Experimentally, LiCl (P63mc) has a = 3.852, c = 6.118 Å (film, 223 K, powder X-ray diffraction). Experimentally, LiCl (rock salt, Fm-3m) has a density of 2.068 g/cm³ (295 K, X-ray density). Within PBEsol, LiCl (P63mc) is found to have a ρ_calc of 1.748 g/cm^3, a mean nearest-neighbour (NN) spacing of 2.355 angstrom, an a of 3.883 angstrom, a c of 6.169 angstrom and a Cl-site bond length averaged over the 4 nearest neighbours of 2.357 angstrom.

Within r²SCAN+D3(BJ), InBNP (P-6m2) is found to have a ρ_calc of 4.077 g/cm^3, a mean nearest-neighbour (NN) spacing of 1.967 angstrom, an a of 3.407 angstrom, a c of 6.912 angstrom and an In-site bond length averaged over the 3 nearest neighbours of 1.967 angstrom.

In the lab, Ga (complex, Cmce) shows a density of 5.91 g/cm³ (298 K). Within LDA, Ga-III (I4/mmm) (remark: doubtful) is found to have a ρ_calc of 6.806 g/cm^3.

In experiments on ZrO2 (Pca21), a = 5.26, b = 5.068, c = 5.077 Å (diffraction, on the paper's own axes). In experiments on ZrO2 (monoclinic, P21/c), the density is 5.73 g/cm³ (free from Hf). Within PBEsol, ferroelectric orthorhombic zirconia is found to have a ρ_calc of 6.070 g/cm^3, a mean nearest-neighbour (NN) spacing of 2.068 angstrom, an a of 5.258 angstrom, a b-axis lattice constant of 5.054 angstrom, a c of 5.074 angstrom and a Zr-site bond length averaged over the 7 nearest neighbours of 2.156 angstrom.

As measured, NaYO2 (R-3m) has a = 3.405, c = 16.601 Å (powder XRD). NaYO2 (R-3m) was studied in PBE, where its ρ_calc equals 4.222 g/cm^3, its mean nearest-neighbour (NN) spacing equals 2.362 angstrom, its a equals 3.422 angstrom, its c equals 16.74 angstrom and its O-site bond length averaged over the 6 nearest neighbours equals 2.425 angstrom.

Within rev-vdW-DF2, TaSi2C3 (P3m1) is found to have a ρ_calc of 6.726 g/cm^3, a mean nearest-neighbour (NN) spacing of 1.870 angstrom, an a of 2.866 angstrom, a c of 9.481 angstrom and a mean distance between the Ta site and its first-shell neighbors of 2.203 angstrom.

Experiment gives GaAs (F-43m) a density of 5.31 g/cm³ (cubic, 298 K) and a = 5.65 Å (300 K). Within PBE, zinc-blende gallium arsenide is found to have a ρ_calc of 5.054 g/cm^3, a mean nearest-neighbour (NN) spacing of 2.490 angstrom, an a of 5.750 angstrom and a Ga-site bond length averaged over the 4 nearest neighbours of 2.490 angstrom.

WTi3Si2Ta2 (Pm) was studied in PBEsol, where its ρ_calc equals 9.906 g/cm^3, its mean nearest-neighbour (NN) spacing equals 2.607 angstrom, its a equals 4.445 angstrom, its b-axis lattice constant equals 3.363 angstrom, its c equals 8.364 angstrom and its β (conventional cell) equals 91.67 degrees.

MgPbPt6O8 (Pm-3) was studied in PBE, where its ρ_calc equals 12.69 g/cm^3, its mean nearest-neighbour (NN) spacing equals 2.135 angstrom, its a equals 5.850 angstrom and its Pb-site bond length averaged over the 8 nearest neighbours equals 2.747 angstrom.

Hf2ZrSiO8 (P-4m2) was studied in PBEsol, where its ρ_calc equals 8.009 g/cm^3, its mean nearest-neighbour (NN) spacing equals 1.978 angstrom, its a equals 3.461 angstrom, its c equals 10.46 angstrom and its Si-site bond length averaged over the 4 nearest neighbours equals 1.908 angstrom.

Within PBEsol, CsNaOs4O12 (I-4m2) is found to have a ρ_calc of 7.173 g/cm^3, a mean nearest-neighbour (NN) spacing of 2.023 angstrom, an a of 7.143 angstrom, a c of 10.06 angstrom and a Na-site bond length averaged over the 6 nearest neighbours of 3.113 angstrom.

Sm2AuAgSb4 (P-4m2) was studied in PBEsol (remark: not the ground state), where its ρ_calc equals 9.383 g/cm^3, its mean nearest-neighbour (NN) spacing equals 2.996 angstrom, its a equals 4.400 angstrom, its c equals 9.987 angstrom and its Sm-site bond length averaged over the 12 nearest neighbours equals 3.284 angstrom.

Within r²SCAN, SnSi11 (C222) is found to have a ρ_calc of 3.630 g/cm^3, a mean nearest-neighbour (NN) spacing of 2.493 angstrom, an a of 2.718 angstrom, a b-axis lattice constant of 6.854 angstrom, a c of 21.00 angstrom and a Sn-site bond length averaged over the 6 nearest neighbours of 2.792 angstrom.

WSn2 (P6_422) was studied in PBE, where its ρ_calc equals 11.76 g/cm^3, its mean nearest-neighbour (NN) spacing equals 2.919 angstrom, its a equals 5.237 angstrom, its c equals 7.512 angstrom and its Sn-site bond length averaged over the 10 nearest neighbours equals 2.985 angstrom.

FeSbTe4 (P2/m) was studied in rev-vdW-DF2, where its ρ_calc equals 7.140 g/cm^3, its mean nearest-neighbour (NN) spacing equals 2.651 angstrom, its a equals 5.535 angstrom, its b-axis lattice constant equals 3.927 angstrom, its c equals 7.382 angstrom and its β (conventional cell) equals 94.36 degrees.

Mg4VN4 (P-43m) (AFM, alternating (111) planes) was studied in PBEsol, where its ρ_calc equals 3.113 g/cm^3 and its mean nearest-neighbour (NN) spacing equals 2.043 angstrom.